Computed values

Within HSE06, RbTlRhCl6 (P312) is found to have a calculated E_gap of 0.8 eV.
Within HSE06, Li8GeO6 (#185) is found to have a calculated E_gap of 5.5 eV.
Eu2H5 (I41/amd) was studied in HSE06, where its calculated E_gap equals 0.0 eV.
Experiment gives GdAlO3 (Pnma) an optical gap of 7.08 eV (host exciton energy). GdAlO3 (#74) was studied in HSE06, where its calculated E_gap equals 5.8 eV.
Cs2RbCuF6 (Fm-3m) was studied in HSE06, where its calculated E_gap equals 4.3 eV.
Within HSE06, TaOsTe4 (#31) is found to have a calculated E_gap of 0.0 eV.
Within HSE06, CH4Co2O7P2 (#15) is found to have a calculated E_gap of 4.5 eV.
Within HSE06, FrFeCr2O8 (P-3) is found to have a calculated E_gap of 3.2 eV.